DFT results

Calculations on Li$_2$Ti$_2$WOF$_{14}$ (C2, No. 5) with hybrid DFT (HSE06) yield a calculated direct gap E$_g$^dir of 5.79 eV. Calculations on Rb2BaHfO4 (P2/c) with hybrid DFT (HSE06) yield a calculated direct gap E$_g$^dir of 4.46 eV. Calculations on TlVCl$_3$ (Pm$\bar{3}$m, No. 221) with hybrid DFT (HSE06) yield a calculated direct gap E$_g$^dir of 3.62 eV and a density of 4.83 g/cm^3. Measurements on LiYF4 (scheelite, I41/a) find a band gap of 10.3 eV (single crystal). Measurements on LiYF4 (tetragonal, I41/a) find a density of 3.99 g/cm³ (single crystal, undoped). With r²SCAN0, we obtain for LiYF$_4$ (P3, No. 143) a calculated direct gap E$_g$^dir of 11.85 eV, a density of 4.34 g/cm^3 and an energy above the convex hull of competing phases of 59 meV/atom. When Cs2O (R-3m) is measured, the smallest direct gap is 2.2 eV (powder, 4.2 K, optical absorption). With DFT-PBE, we obtain for Cs2O (Fm-3m) a calculated direct gap E$_g$^dir of 1.87 eV. Calculations on K$_6$S$_5$ (P31m, No. 157) with HSEsol yield a calculated direct gap E$_g$^dir of 2.92 eV, a density of 1.94 g/cm^3 and an energy above the convex hull of competing phases of 31 meV/atom. Calculations on MgCdPN3 (P21) with HSEsol yield a calculated direct gap E$_g$^dir of 4.31 eV and a density of 5.06 g/cm^3. Calculations on Rb$_2$AuBi (Cmcm, No. 63) with hybrid DFT (HSE06) yield a calculated direct gap E$_g$^dir of 1.47 eV.